Q: What does r2SCAN give for LiAlSe2 [I-42d, #122]?
A: The bulk modulus is 41 GPa.

Q: What does r2SCAN give for orthorhombic perovskite SrTcO3 [Pnma, #62]?
A: The bulk modulus is 187 GPa.

Q: What does r2SCAN+U give for CuMg2IrO6 [P2_1/c, #14]?
A: The bulk modulus is 130 GPa.

Task: estimate the r2SCAN+rVV10 result for BaPo [Fm-3m].
Answer: bulk modulus 29 GPa

Q: What does r2SCAN give for LiNiO2 [C2/m, #12]?
A: The bulk modulus is 140 GPa.

Task: estimate the r2SCAN+rVV10 result for K2Te3 [Pnma, #62].
Answer: bulk modulus 18 GPa

Q: What does r2SCAN give for BaMg2F6 [P4/mmm, #123]?
A: The bulk modulus is 80 GPa.

Task: estimate the r2SCAN result for AgZn2AlTe4 [I-42m, #121].
Answer: bulk modulus 49 GPa

Task: estimate the r2SCAN+rVV10 result for RbCaF3 [Pm-3m].
Answer: bulk modulus 58 GPa
In experiments on RbCaF3 (Pm-3m), the bulk modulus is 50 GPa (295 K, high-pressure neutron powder diffraction).

Q: What does r2SCAN give for Rb2LiAlH6 [P-3m1]?
A: The bulk modulus is 20 GPa.

Q: What does r2SCAN give for Dy4NiIn [F-43m, #216]?
A: The bulk modulus is 62 GPa.

Task: estimate the r2SCAN result for Sc3Co2Ge3 [Cmcm, #63].
Answer: bulk modulus 115 GPa

Task: estimate the r2SCAN+rVV10 result for MgGeP2 [I-42d, #122].
Answer: bulk modulus 73 GPa

Task: estimate the r2SCAN result for Ca2RuH6 [Fm-3m, #225].
Answer: bulk modulus 61 GPa

Q: What does r2SCAN give for Hf2TiN2 [C2/m, #12]?
A: The bulk modulus is 218 GPa.

Task: estimate the r2SCAN result for Ti4SiC3 MAX phase.
Answer: bulk modulus 206 GPa

Task: estimate the r2SCAN result for KNaS [Pnma, #62].
Answer: bulk modulus 28 GPa

Q: What does r2SCAN+rVV10 give for CsAuTe [Pmma]?
A: The bulk modulus is 17 GPa.

Q: What does r2SCAN give for infinite-layer CaCuO2?
A: The bulk modulus is 137 GPa.
Experimentally, it has a bulk modulus of 96 GPa.

Q: What does r2SCAN give for CaNdNiO4 [I4mm]?
A: The bulk modulus is 166 GPa.

Q: What does r2SCAN give for ZnMn2S4 [Fd-3m, #227]?
A: The bulk modulus is 83 GPa.

Q: What does r2SCAN give for Ba3SrO4 [Pm-3m, #221]?
A: The bulk modulus is 79 GPa.

Q: What does r2SCAN give for Gd3Ni6Ga2 [Im-3m, #229]?
A: The bulk modulus is 108 GPa.

Q: What does r2SCAN give for Mn2CoPb [Imm2]?
A: The bulk modulus is 80 GPa.

Task: estimate the r2SCAN result for Sc2Ni2Sn [P4/mbm, #127].
Answer: bulk modulus 112 GPa

Task: estimate the r2SCAN+rVV10 result for Mg2HgZn2Se5 [I-4m2, #119].
Answer: bulk modulus 57 GPa

Q: What does r2SCAN give for LiGaH4 [Cmcm, #63]?
A: The bulk modulus is 14 GPa.

Q: What does PBEsol give for Hf5AgSn3 [P6_3/mcm, #193]?
A: The bulk modulus is 126 GPa.

Task: estimate the r2SCAN result for Hf2Zn [I4/mmm].
Answer: bulk modulus 118 GPa

Task: estimate the r2SCAN result for Sr4Bi3 [I-43d, #220].
Answer: bulk modulus 31 GPa

Q: What does r2SCAN give for LiMgPdSn-type MnFeCoGa?
A: The bulk modulus is 136 GPa.

Task: estimate the r2SCAN result for UCu2As2 [P-3m1].
Answer: bulk modulus 102 GPa